Simulation summary

Within Boltzmann equation in the hybrid HSE06, with Cu's mass set to 24, Cu2NiSiO5 [C2/m] (temperature: 300, grain: 20, mass of: Cu, mass: 24.0) is found to have an average fractional linewidth Γ/ω at T = 300 K from the HSE06 phonon BTE with a fictitious mass for one atomic species of 2.77 %, a proportion of lattice thermal conductivity due to interband phonon tunnelling at 300 K (Boltzmann transport, HSE06, modified mass for one element) of 9.34 %, a 4ph share of the total scattering rate of heat-carrying phonons at 300 K (HSE06 phonon BTE, mass substitution on one element) of 9.8 % and a Λ50% of κL accumulation (300 K, BTE, HSE06, one element's mass changed) of 50.0 nm. 2H-Se2W [P63/mmc] was studied in r²SCAN+D4, where its aa component of the lattice thermal conductivity tensor at 300 K (BTE with r2SCAN force constants) equals 56.72 W/m·K, its κph(300 K) parallel to b from the Peierls–Boltzmann equation at the r²SCAN level equals 56.72 W/m·K, its c-axis phonon thermal conductivity κph at T = 300 K (Boltzmann transport equation, r²SCAN meta-GGA) equals 2.20 W/m·K, its r2SCAN BTE 4ph share of heat-carrying phonon scattering at T = 300 K equals 3.0 %, its phonon mean-free-path at a normalised accumulated thermal conductivity of 0.5 at 300 K (Peierls–Boltzmann equation, r²SCAN) equals 147.4 nm and its average LTC at 300 K excluding isotope scattering, from r2SCAN Boltzmann transport calculations equals 41.42 W/m·K. In experiments on it, the thermal conductivity is 40 W/(m K) (in the basal plane, 295 K, time-domain thermoreflectance) and the thermal conductivity is 2 W/(m K) (along c, bulk). The (10-12) surface of Y2ScN3 [P-3m1] was studied in r2SCAN meta-GGA, where its surface energy equals 1.1 J m⁻². Within HSE06 hybrid DFT, As4Ga2GeHg [I-42m] is found to have a calculated VBM–CBM gap of 0.6 eV. Within a fit to the RPA's screening (on r²SCAN's bands), ordered CuBSe1.5S0.5 [C2] is found to have a screening wavenumber of 1.34 Å⁻¹. Within r2SCAN meta-GGA, O12S3Sc2 [R-3] is found to have a magnetization M of 0.0 μB/atom. AlCuSeTe [Cc] was studied in r²SCAN+rVV10, where its ρ_calc equals 5.12 g/cm3, its formation energy with respect to competing phases equals 15 meV per atom and its energy of cohesion equals 3.81 eV atom⁻¹. β-Fe2Mo3O12 was studied in r²SCAN+U+rVV10, where its frequency of the lowest-lying optical mode equals 22 cm⁻¹.